With DFT-r2SCAN, we obtain for Hf₂GaC (R3m) an E_form of -0.84 eV atom⁻¹.
Calculations on NaCuS (P6̄m2) with revTPSS (remark: doubtful: the gap is so narrow that the bands may be inverted) yield an electron effective mass of 0.09 mₑ.
Calculations on Pb₄CoCuAg₂N₂ (I4/mmm) with DFT-PBEsol yield a lowest q = 0 optical phonon frequency ν_opt (minus sign if imaginary) of -32.50 cm^-1.
With DFT-r2SCAN, we obtain for Sc2GeS4 (C2/m) an E_form of -1.59 eV atom⁻¹.
Calculations on Si2SeS3 (P21) with SCAN+rVV10 yield a directional harmonic mean hole mass ⟨1/m_h*⟩⁻¹ of 1.832 mₑ and an E_mix (ref. SiS₂ and SiSe₂, both P21/c) of 6.172 meV/atom.
Calculations on CuMg₃Zn₂ (Amm2) with vdW-DF3-opt2 yield a near-Fermi-level density of states (DOS, window half-width ≈ 0.2 eV) of 0.320 states/eV per atom.
With mBEEF, we obtain for Na₂RaSnSe₄ (I4̄2m) an average volume per atom of 31.3 Å³ per atom.
Calculations on Na₆H₄IBr (C2/m) with DFT-HSE06 yield an average volume per atom of 20.1 Å³ per atom.
With evGW0@r²SCAN, we obtain for PdTeO₃ (P2₁/m) ((001) in-plane biaxial strain of -0.5%) a theoretical VBM–CBM gap of 1.89 eV.
With rev-vdW-DF2, we obtain for Hf₂InN (R3̄m) a near-Fermi-level density of states (DOS, window half-width ≈ 0.2 eV) of 0.371 states/eV per atom and an average Fermi velocity of 4.467 10⁵ m/s.
Calculations on ordered Cs₀.₅Rb₀.₂₅K₀.₂₅F (P2/m) with PBEsol+D3(BJ) yield an E_form of -2.94 eV atom⁻¹.
Calculations on HfNb2C (Cmmm) with MACE-MPA-0 (machine-learned potential) yield an E_form of -0.37 eV atom⁻¹.
With GAM, we obtain for TiWRhAl₃ (Amm2) a near-Fermi-level density of states (DOS, window half-width ≈ 0.2 eV) of 0.622 states/eV per atom.
Calculations on Na₂CaHfTe₄ (P2/m) with PET-MAD-S 1.6 (machine-learned potential) yield a lowest q = 0 optical phonon frequency ν_opt (minus sign if imaginary) of 42.07 cm^-1.
With r²SCAN+D3(BJ), we obtain for BaSr₅O₆ (P6̄2m) an average volume per atom of 17.3 Å³ per atom.
With DFT (LDA), we obtain for HP1-silicon disulfide (P2₁/c) (at a pressure of 2 GPa) a theoretical VBM–CBM gap of 2.07 eV.
Calculations on PtAgGa6 (P-6m2) with DFT-r2SCAN (remark: doubtful: it relaxed to a cell whose proportions differ from the given one's by over 8%) yield an average volume per atom of 17.8 Å³ per atom.
Calculations on CoCuAl4 (R-3m) with DFT-HSE06 yield an average volume per atom of 15.4 Å³ per atom.
Calculations on AsCl₂Br (P1) (at a pressure of 6 GPa) with HSE06+D3 yield a theoretical smallest direct gap of 2.351 eV.
Calculations on ZnIn₃AsTe₄ (P1) with PBEsol+D3(BJ) yield an E_form of -0.23 eV atom⁻¹.
With DFT-HSE06, we obtain for MnGaAl (P4₂/mmc) a total magnetic moment per atom of 1.03 Bohr magnetons per atom.
With vdW-DF3-opt1, we obtain for CuO (Fm-3m) a near-Fermi-level density of states (DOS, window half-width ≈ 0.4 eV) of 0.716 states/eV per atom.
Calculations on CsCl-type cesium iodide (at a pressure of 1 GPa) with DFT-HSE06 yield a theoretical smallest direct gap of 5.109 eV. As measured, CsI (Pm-3m) at ambient pressure has a band gap of 6.4 eV (host lattice of activated phosphor).
Calculations on Ca₃Cd₆BiSb₂ (C2/m) with PET-OMat-S (machine-learned potential) yield a G_VRH of 17.06 GPa, a Young's modulus (Voigt–Reuss–Hill average) of 44.73 GPa, an isotropic Poisson ratio (VRH) of 0.311, a longitudinal sound speed in the polycrystalline material of 3.074 km/s, a transverse wave speed c_T in a polycrystalline solid of 1.611 km/s and an elastic Debye temperature θ_D of 180.5 K.
Calculations on Ca₂AuAl₇ (P4mm) with DFT (LDA) yield an E_form of -0.40 eV atom⁻¹.
Calculations on MoSn₂S₆ (R3̄) with vdW-DF-cx yield an average volume per atom of 21.3 Å³ per atom.
With SCAN, we obtain for YAsO3 (R3m) an electron effective mass of 0.89 mₑ.
Calculations on Ti₈CO (Fm3̄m) with DFT-HSE06 yield a bulk modulus B of 166 GPa.
Calculations on Hf₂Ge (I4/mcm) with DFT-r2SCAN yield a product of resistivity and electron mean free path along the c direction of 10.88 10⁻¹⁶ Ω m².
With DFT-r2SCAN, we obtain for LiZrPtGa (F4̄3m) a cell parameter a of 6.308 Å, a density of 9.607 g/cm3, a nearest-neighbor distance averaged over all atoms of 2.731 Å, a shortest center-to-vertex distance in the Zr coordination polyhedron of 2.731 Å and a longest Zr bond length in the first coordination shell of 2.731 Å.
With PET-OMat-S (machine-learned potential), we obtain for TiNbGaC (P3̄m1) an elastic constant C44 of 112.1 GPa, an isotropic Poisson ratio (VRH) of 0.233, a longitudinal sound speed in the polycrystalline material of 6.684 km/s, a transverse wave speed c_T in a polycrystalline solid of 3.944 km/s and an elastic Debye temperature θ_D of 536.2 K.
With PET-OMAD-S+D3(BJ) (machine-learned potential), we obtain for reidite (zirconium silicate) (I4₁/a) ((001) in-plane biaxial strain of +1.6%) an average volume per atom of 9.8 Å³ per atom. As measured, unstrained ZrSiO4 (I41/a) has a volume of 10.09 Å³/atom (diffraction).